Simulation summary

- wurtzite MgS, (0001)-plane biaxial strain: +1.6%, cell clamped out of plane: PBEsol static dielectric constant 7.0; vs observed: unstrained MgS (rock salt, Fm-3m): static permittivity = 11
- wurtzite ZnTe (P63mc): PBE (remark: doubtful) static dielectric constant 11.5; vs observed: ZnTe (cubic, F-43m): static permittivity = 10.4 (300 K)
- LiMgN (P42/mmc): PBEsol static dielectric constant 10.9
- rutile GeO2: r2SCAN static dielectric constant 13.0; vs observed: static permittivity = 14.5 (single crystal, in the basal plane, infrared reflectance)
- TiSiO4 (F-43m): PBEsol static dielectric constant 4.9; vs observed: Ti0.5Si0.5O2 (alloy): static permittivity = 23 (sol-gel film calcined at 600 C, 0.5 kHz to 13 MHz, approximate)
- CsH2PO3Te (Cm): PBEsol static dielectric constant 6.4
- wurtzite BeTe (P63mc): PBE static dielectric constant 8.4
- YLuO3 (P3m1), at the lattice parameters of LaLuO3: PBEsol static dielectric constant 37.6
- t-HfO2, -2% equibiaxial strain in (110): PBE static dielectric constant 64.2; vs observed: unstrained HfO2 (phase not stated): static permittivity = 25 (bulk value)
- YGaAl2N4 (P-42m): PBEsol static dielectric constant 11.2
- SnSiO4 (Cmmm), (100)-plane biaxial strain: +1.6%, cell clamped out of plane: LDA static dielectric constant 14.6
- 4H-SiC (P63mc), [0001] axis strained by +1%, remaining dimensions unchanged: PBEsol static dielectric constant 10.7; vs observed: unstrained SiC (4H, P63mc): static permittivity = 10
- LiH (Fm-3m), +2% uniaxial strain along [111], other dimensions held: PBE static dielectric constant 15.4; vs observed: unstrained LiH (Fm-3m): static permittivity = 12.9 (table mostly at 300 K)
- In3Ga2AlP6 (C222): PBEsol (remark: doubtful) static dielectric constant 13.1
- ThTi2O6 (C2/c): PBEsol static dielectric constant 34.2
- HfZrO4 (Pc), -0.5% equibiaxial strain in (010): r2SCAN static dielectric constant 18.7; vs observed: Hf0.5Zr0.5O2 (alloy, Pca21): static permittivity = 33.66 (at 100 kHz, 12 nm ALD ferroelectric film between TiN electrodes, annealed at 500 °C, from butterfly-shaped voltage sweep, capacitance-voltage)
- Li9P2N (R-3m), (10-10)-plane biaxial strain: +3%, cell clamped out of plane: PBEsol (remark: doubtful) static dielectric constant 12.3
- elpasolite Cs2LiLaCl6 (Fm-3m), 4 GPa: PBE static dielectric constant 8.1
- MgZnO2 (R-3m), (0001)-plane biaxial strain: +2.4%, cell clamped out of plane: PBEsol static dielectric constant 20.8
- WMoS4 (Pm), +0.5% biaxial strain in the (001) plane: PBE+D3(BJ) static dielectric constant 12.6
- GaAlP2 (P-4m2), +2% equibiaxial strain in (001): PBE static dielectric constant 12.0
- Sc2InGaO6 (R3), uniaxially strained by -1.5% along [1-100]: PBEsol static dielectric constant 17.3
- PbSi5N8 (R-3m), +3% biaxial strain in the (0001) plane: PBEsol (remark: doubtful) static dielectric constant 17.6
- Ba4Te3Se (Pm-3m): PBEsol static dielectric constant 15.5